Computed values

* hexagonal SnSe (P63/mmc): PBE (remark: doubtful) DOS near EF (about ±0.2 eV) 0.158 states/eV per atom
* rhombohedral TaNb2TiN4 (R3m): PBEsol DOS near EF (about ±0.2 eV) 0.451 states/eV per atom
* orthorhombic ordered Nb0.25Ta0.75Si (Pmmm): LDA DOS near EF (about ±0.2 eV) 0.417 states/eV per atom
* GeSn7 (P-43m), +1.6% uniaxial strain along [110], other dimensions held: PBEsol+D3(BJ) DOS near EF (about ±0.2 eV) 0.084 states/eV per atom
* rhombohedral CaLu2CrO6 (R-3): revPBE DOS near EF (about ±0.2 eV) 0.539 states/eV per atom, spin polarization around the Fermi energy 100 %, maximum site-projected spin moment 1.954 Bohr magnetons
* monoclinic Si4C3Ge (Cm): PBE DOS near EF (about ±0.2 eV) 0.145 states/eV per atom
* NbWS2Te2, free-standing 2D crystal: r2SCAN DOS near EF (about ±0.2 eV) 0.564 states/eV per atom
* tetragonal Mn2ReCSn (P4/mmm), +1% biaxial strain in the (001) plane: PBEsol DOS near EF (about ±0.2 eV) 0.611 states/eV per atom, spin polarization around the Fermi energy -22.32 %, maximum site-projected spin moment 1.357 Bohr magnetons, strain energy Es 4.269 meV/atom, mean in-plane stress (negative in compression) 5.528 GPa
* tetragonal HfPdNi2Ge2 (P4mm): PBEsol DOS near EF (about ±0.2 eV) 0.994 states/eV per atom
* Zn3CTe (Pmmm): SCAN DOS near EF (about ±0.2 eV) 0.203 states/eV per atom
* hexagonal LiTlIn2C2 (P-6m2): PBEsol DOS near EF (about ±0.2 eV) 0.229 states/eV per atom, Hill-averaged shear modulus GH 15.98 GPa, isotropic Young's modulus in the Voigt–Reuss–Hill (VRH) scheme 42.42 GPa, elastic tensor component C11 75.50 GPa, elastic tensor component C12 39.05 GPa, elastic tensor component C13 23.54 GPa
* trigonal Co3Fe (P-3m1): PBE (remark: doubtful) DOS near EF (about ±0.2 eV) 1.109 states/eV per atom
* LiOsCa2O6 (Fm-3m), at 12 GPa: PBEsol DOS near EF (about ±0.2 eV) 0.364 states/eV per atom
* AlB2-type HfB2 (P6/mmm): PBEsol DOS near EF (about ±0.2 eV) 0.096 states/eV per atom, Hill-averaged shear modulus GH 258.3 GPa, isotropic Young's modulus in the Voigt–Reuss–Hill (VRH) scheme 583.4 GPa, elastic tensor component C11 624.8 GPa, elastic tensor component C12 66.44 GPa, elastic tensor component C13 126.0 GPa; vs expt.: shear modulus 223 GPa (ceramic), Young's modulus 581 GPa (polycrystal, 97.2% dense, micro-indentation at 3 N)
* alpha-WB (I41/amd), -1.5% uniaxial strain along [001]: PBEsol DOS near EF (about ±0.2 eV) 0.298 states/eV per atom, strain energy Es 3.701 meV/atom, uniaxial stress (+ tensile, − compressive) -7.769 GPa
* trigonal ZrWC (P3m1), -0.75% biaxial strain in the (11-20) plane: RPBE DOS near EF (about ±0.2 eV) 0.541 states/eV per atom, Fermi-surface average of vF 2.127 10⁵ m/s